Computed values

Compound & Symmetry & Case & Theory & Remark & Result & measured \\
\hline
La2MoO6 & P21/c & - & r2SCAN & - & vibrational free energy at 50 K 59 meV/atom; vibrational free energy at 100 K 57 meV/atom; vibrational free energy at 200 K 45 meV/atom; vibrational free energy at 298 K 25 meV/atom; vibrational free energy at 600 K -74 meV/atom; vibrational free energy at 1000 K -260 meV/atom & - \\
ZrSe3 & P21/m & - & r2SCAN & - & temperature coefficient of the conduction band edge at 300 K (fixed lattice) -0.13 meV/K; fixed-lattice zero-point renormalisation of the conduction band edge -45 meV; CBM renormalization at 300 K without thermal expansion -61 meV & - \\
SrCuIrO6 & C2 & - & r2SCAN and HSE06 & - & high-frequency dielectric constant 6.13; lattice contribution to the static dielectric constant 6.44; refr. index 2.48; double refraction 0.770; R (below Eg) 0.180; high-frequency polarizability α∞ 18.4 Å³ per formula unit & - \\
cubic TiP2O7 & Pa-3 & electrons as charge carriers & HSE06 + SOC & - & absolute Seebeck coefficient S(T = 300 K) at doping level N = 1e+18 cm⁻³ -631 μV/K; absolute Seebeck coefficient S(T = 300 K) at doping level N = 1e+19 cm⁻³ -434 μV/K; absolute Seebeck coefficient S(T = 300 K) at doping level N = 1e+20 cm⁻³ -241 μV/K; absolute Seebeck coefficient S(T = 300 K) at doping level N = 1e+21 cm⁻³ -83 μV/K & - \\
Gd2Mo3O12 & Pba2 & - & r2SCAN & - & computed nonpolar reference bandgap 4.30 eV & - \\
MgGa2SiAs4 & I-42m & electrons as charge carriers & r2SCAN + SOC & - & absolute Seebeck coefficient S(T = 600 K) at doping level N = 1e+18 cm⁻³ -432 μV/K; absolute Seebeck coefficient S(T = 600 K) at doping level N = 1e+19 cm⁻³ -244 μV/K; absolute Seebeck coefficient S(T = 600 K) at doping level N = 1e+20 cm⁻³ -98 μV/K & - \\
La2NiSnO6 & P21/c & 600 K & r2SCAN+U & - & phonon frequency below which 50% of the heat is carried 51 cm^-1; phonon frequency below which 90% of the heat is carried 177 cm^-1 & - \\
ScSbO4 & Cmmm & - & r2SCAN & - & conduction-band Fröhlich electron–phonon coupling constant 1.38; polaron binding energy for electrons 112 meV; conduction-band polaron mass 0.48 mₑ; hole–LO-phonon Fröhlich coupling αh 2.93; hole-polaron binding energy Eb 245 meV; m* (hole polaron) 3.2 mₑ & - \\
Sr3CaS4 & Cmmm & at 600 K & r2SCAN+rVV10 & - & lattice thermal conductivity 4.2 W/m·K; monoisotopic lattice thermal conductivity 4.2 W/m·K; κL at 100 nm grain size 2.7 W/m·K; thermal diffusivity α (lattice only) 2.7 mm²/s; constant-volume heat capacity 1.56 MJ/(m³ K); anharmonic phonon linewidth as a percentage of phonon frequency (weighted by heat capacity) 2.8 & - \\
ordered GaSb0.75As0.25 & P-43m & - & r2SCAN + SOC & The undoped crystal's own electrons and holes change the coefficient by 10 μV/K or more up to 10¹⁹ per cm³ at 300 K, up to 10¹⁹ at 600 K and up to 10²⁰ at 900 K, and the second set's often at heavier doping and lower temperature too. Those values, of which some even have their sign reversed, hang on the overlap, and on giving electrons and holes the same relaxation time. r2SCAN can close a real gap. HSE06 gives these bands a gap of 0.27 eV & ni at 300 K 4.3e+18 cm⁻³; ni at 600 K 9.9e+18 cm⁻³; ni at 900 K 1.8e+19 cm⁻³ & - \\
B2 PdCu & Pm-3m & - & r2SCAN & - & formation enthalpy -0.12 eV/atom & formation enthalpy = -0.131 eV/atom \\
orthorhombic Ca2Si & Pnma & 600 K & r2SCAN & - & force from third-order IFCs as % of that from second-order IFCs at classical thermal displacements 25; four-phonon percentage of the total scattering rate of heat-carrying phonons 13; 100 × κC/(κP + κC) 26 & - \\